Computed values

DFT-PBEsol gives PtIn2 (Fm-3m) (+2.4% biaxial strain in the (111) plane) a cell volume per atom of 22 Å3/atom. When unstrained PtIn2 (Fm-3m) is measured, the volume is 21.37 Å³/atom (diffraction). r2SCAN+D3(BJ) predicts that LiI (P-3m1) (+1% uniaxial strain along [1-100], other dimensions held) (remark: without LO-TO splitting) has a highest Γ-point phonon frequency of 292 cm-1. Measurements on LiI (Fm-3m) find a highest zone-centre phonon of 144 cm⁻¹ (film, far-infrared transmission). SOGGA gives monoclinic SnSi6C (Pm) (biaxially strained by -1.5% in the (100) plane) a cell volume per atom of 18 Å3/atom. DFT-r2SCAN gives RuZn2Ga (P63/mmc) a formation energy per atom of -0.1 eV atom⁻¹. rev-vdW-DF2 gives Sn2PtS4Se2 (C2/m) a cell volume per atom of 23 Å3/atom. DFT-PBEsol gives orthorhombic W2Co3Al (Cmmm) (cell parameters taken from Ti2Co3Al) an average DOS within approximately ±0.2 eV of the Fermi level of 1.067 states/eV per atom, a spin polarization P close to the Fermi level of -10.88 % and a largest on-site spin moment of 0.328 μ_B. MACE-MPA-0 (machine-learned potential) gives Zr2CO (R-3m) (at 2 GPa) a cell volume per atom of 13 Å3/atom. DFT (LDA) predicts that monoclinic Si2SnGe (Cc) (+2% [001] uniaxial strain) has a cell volume per atom of 23 Å3/atom. DFT-r2SCAN gives GaAlAsBi (Pmc21) a lowest zone-center optical phonon frequency (negative if imaginary) of 38.08 cm-1, a direction-averaged lattice contribution to the thermal conductivity at room temperature of 13.12 W/(m·K) and a directionally averaged lattice thermal conductivity at room temperature without isotope scattering of 13.21 W/(m·K). HSE12 gives orthorhombic Ti6N (Cmmm) a cell volume per atom of 15 Å3/atom. DFT-PBEsol predicts that hexagonal MgCu3B (P63/mmc) has an elastic constant C33 of 202.0 GPa, an elastic constant C44 of 82.56 GPa, a ν_H of 0.290, a longitudinal sound velocity v_l (polycrystalline) of 5.811 km s⁻¹, a transverse wave speed c_T in a polycrystalline solid of 3.159 km s⁻¹ and a Debye temperature (elastic) of 461.9 K. DFT-r2SCAN predicts that hexagonal YTiPt4Al2 (P-6m2) has a formation energy per atom of -1.1 eV atom⁻¹. SevenNet-0 (machine-learned potential) gives orthorhombic NiPt2Cu (Pmmm) a lowest zone-center optical phonon frequency (negative if imaginary) of 62.43 cm-1. DFT-r2SCAN predicts that tetragonal PtRhIn2 (P4/mmm) has a calculated E_gap of 0.0 eV. PET-MAD-S 1.6 (machine-learned potential) predicts that NiAs-type scandium monotelluride (P63/mmc) (remark: without LO-TO splitting) has a highest Γ-point phonon frequency of 221 cm-1. DFT-PBEsol gives Mn (Pm-3n) a cell volume per atom of 10 Å3/atom. In experiments on Mn (I-43m), the volume is 12.21 Å³/atom (298 K, diffraction).